Calculated properties

With DFT (PBE), we obtain for zirconium substituting for yttrium (site 2 of 2) in LaY<sub>2</sub>ScO<sub>6</sub> [R3] (1 in 6) a total spin magnetic moment of the cell of 1 μB and a maximum atom-resolved spin moment of 0.225 μB.
With DFT (PBE), we obtain for a neutral V-on-Mo antisite in VMoCo2Si2 [P-4m2] (24-atom cell) (remark: doubtful) a density of states within about 0.4 eV of the Fermi energy of 0.604 states/eV per atom.
With DFT (PBE), we obtain for a (110)-oriented surface of zinc-blende ZnS [F-43m] (7.7 Å film) an ionization potential of 6.10 eV. When the (110) surface of ZnS (F-43m) is measured, the ionisation energy is 7.5 eV ((110) face, photoemission).
With DFT (PBE), we obtain for a (11-20)-oriented surface of Al<sub>4</sub>P<sub>2</sub>S<sub>3</sub> [P-6m2] (11.3 Å film) an E<sub>vac</sub> − E<sub>F</sub> of 4.87 eV.